GdFeO3-type YTiO3 | revTPSS | calculated band-gap energy: 0.0 eV; vs experimental value: band gap 1.0 eV (Mott gap, approximate)
rock-salt strontia | r²SCAN+rVV10 | bulk modulus B: 97 GPa; vs experimental value: bulk modulus 91 GPa
α′-gallium sesquisulfide (Cc) | RPBE | ω_max(Γ) with LO-TO splitting: 403 cm-1; vs experimental value: Ga2S3 (γ, F-43m): zone-centre LO phonon 10.8 THz (298 K, infrared reflectivity)
URu2Si2 (I4/mmm) | DFT-PBE | a: 4.151 Å | cell parameter along the c axis: 9.569 Å; vs experimental value: a = 4.124, c = 9.582 Å (ThCr2Si2 type)
zirconium dodecaboride (Fm-3m) | optB88-vdW | a: 7.408 Å; vs experimental value: a = 7.408 Å
L21 Co2TiGa | vdW-DF3-opt2 | a: 5.788 Å; vs experimental value: a = 5.85 Å (Heusler)
CABB (Fm-3m) | r²SCAN0 | calculated smallest direct band-gap energy E_g,dir: 4.17 eV; vs experimental value: Cs2AgBiBr6 (Fm-3m): smallest direct gap 2.5 eV (film, optical absorption)
Pb2MnO4 (P-42_1c) | optB88-vdW | a: 12.892 Å | cell parameter along the c axis: 5.179 Å; vs experimental value: a = 12.773, c = 5.142 Å (diffraction)
Ba3MgTa2O9 (P-3m1) | r²SCAN0 | calculated smallest direct band-gap energy E_g,dir: 6.22 eV
magnesite (magnesium carbonate) | BEEF-vdW | a: 4.700 Å | cell parameter along the c axis: 15.315 Å; vs experimental value: a = 4.633, c = 15.016 Å (magnesite, synthetic)
monticellite (calcium magnesium orthosilicate) (Pnma) | PBE0 | G (polycrystalline average): 58.9 GPa | polycrystalline elastic modulus E: 149 GPa | ν (polycrystalline): 0.270 | C11: 156 GPa | C12: 76.7 GPa | C13: 59.3 GPa; vs experimental value: shear modulus 55.2 GPa (monticellite (olivine), single crystal, 298 K, isotropic average)
geikielite (magnesium metatitanate) | revPBE+D3 (remark: the highest polar mode's) | TO phonon frequency at Γ: 703 cm-1
marcasite-type FeSe2 (Pnnm) | PBE+U | G (polycrystalline average): 28.3 GPa | polycrystalline elastic modulus E: 72.4 GPa | ν (polycrystalline): 0.279 | C11: 125 GPa | C12: 35.8 GPa | C13: 32.1 GPa
YbB6 (Pm-3m) | DFT (LDA) | formation energy per atom: -0.4 eV per atom
Cs2KMnF6 (Fm-3m) | vdW-DF-cx | atomic volume: 18 Å³/atom
langbeinite-type dithallium dicadmium sulfate | r²SCAN+D3 (remark: D3 may have made this false) | C33: 66.2 GPa | C44: 21.1 GPa | C66: 21.1 GPa; vs experimental value: C44 19.5 GPa (I (cubic), single crystal, Brillouin scattering)